Computed values

Within MACE-MPA-0+D3(BJ) (machine-learned potential), TiSi<sub>3</sub>O<sub>8</sub> [P-6m2] (P-6m2-ordered, unlike-pair fraction 50%) is found to have an E<sub>form</sub> of -2.95 eV/atom.
Within GGA-PBE, intermetallic MnCoGa<sub>2</sub> [I4/mmm] (-2.25% [001] uniaxial strain) is found to have a magnetization M of 0.00 μB/atom. Experiment gives unstrained MnCoGa2 (Fm-3m) a saturation moment per atom of 0.335 μB (5 K, magnetometry).